PBE predicts that KCaAlF6 (P42/mmc) has a density of 2.64 g/cm^3, a decomposition energy (negative if stable) of 14 meV per atom and a cohesive energy of 4.99 eV per atom.

r2SCAN+U predicts that monoclinic NaLaCoWO6 (P21) has a ΔH_f of -2.53 eV per atom.

r2SCAN+rVV10 predicts that tetragonal BaPo2 (I4/mcm) has a V/N of 41.5 Å3/atom.

r²SCAN predicts that trigonal KFe3SiO7 (P3) has a density of 3.85 g/cm^3, a decomposition energy (negative if stable) of 14 meV per atom and a cohesive energy of 5.36 eV per atom.

PBE against the same mixture predicts that orthorhombic NaLiBe2N2 (Aea2) (compare: mixture) has an E(compound) − E(competing-phase mixture) in DFT-PBE of 15 meV per atom.

r²SCAN gives monoclinic Ba2Co2O5 (Cc) a calculated energy band gap of 0.73 eV.

r2SCAN+U+rVV10 predicts that tetragonal Rb2FeCl4 (I4/mmm) has a density of 3.10 g/cm^3 and a decomposition energy (negative if stable) of -8 meV per atom.

PBE gives rhombohedral Ti3Nb3Sb2 (R32) a net magnetic moment μ of 0.00 μB per atom.

HSE06 predicts that cubic Cs2TlAgCl6 (Fm-3m) has a calculated energy band gap of 0.74 eV. Experimentally, it has a band gap of 2.0 eV.

r2SCAN+rVV10 gives Cd3AsAt3 (Amm2) a density of 6.21 g/cm^3.

PBEsol+DMFT at 600 K with U = 6.2 eV predicts that rhombohedral Mg4MnO5 (R-3m) (u: 6.2, double counting: following, kelvin: 600) has a magnetic-ion PDOS normalized to the total DOS at the poorer DMFT gap edge (0 when the gap is absent or determined by a wide band) of 0.0 %.

PBE gives tetragonal PuMg2Si2 (I4/mmm) a density of 5.70 g/cm^3, a decomposition energy (negative if stable) of 48 meV per atom, a cohesive energy of 3.35 eV per atom and a N(E_F) of 1.68 per eV per atom.

PBE gives cotunnite-type barium iodide (NM calculation) a calculated E_g (direct) of 3.52 eV.

r2SCAN+rVV10 gives antiperovskite Eu3SnO a site magnetic moment (max.) of 6.66 Bohr magnetons, a μ_0M of 1.99 T, a modulus of the electron spin polarization P(E_F) of 97 % and an E(lowest non-FM order) − E(FM) of 30 meV per magnetic atom.

an optimally tuned hybrid (PBE-based) predicts that α-bismuth triborate (C2) has an optimally tuned short-range exact-exchange fraction of 36.6 % and a quadratic spread of the Wannier function used to tune the functional of 0.86 Å².

PBEsol predicts that hexagonal UPdAs (P63/mmc) has a Hubbard-I promotion energy of an f electron into empty conduction states of 0.1 eV.

r2SCAN+U gives CoI6 (I-4) a V/N of 68.3 Å3/atom.

r²SCAN predicts that Lu3O4Cl (P4/mmm) has a density of 8.19 g/cm^3 and a cohesive energy of 6.66 eV per atom.

r2SCAN+rVV10 predicts that Cr2Mn2Ge2C (I4/mmm) has a shear modulus of elasticity of 43 GPa and a modulus of elasticity in tension of 114 GPa.

r²SCAN gives monoclinic SrMgVN3 (Cc) a calculated energy band gap of 2.30 eV.

HSE06 gives tetragonal KLiHgS2 (I-4m2) a ΔH_f of -0.95 eV per atom.

PBEsol predicts that cubic NaFeH3 (Pm-3m) has a net magnetic moment μ of 0.36 μB per atom.

r2SCAN+U+rVV10 predicts that Rb2MoSCl4 (C2/m) has a density of 3.32 g/cm^3 and a decomposition energy (negative if stable) of 109 meV per atom.

PBE gives tetragonal CaNi4Pt4Al4 (I4/mmm) a density of 9.95 g/cm^3, a cohesive energy of 5.00 eV per atom and a N(E_F) of 0.50 per eV per atom.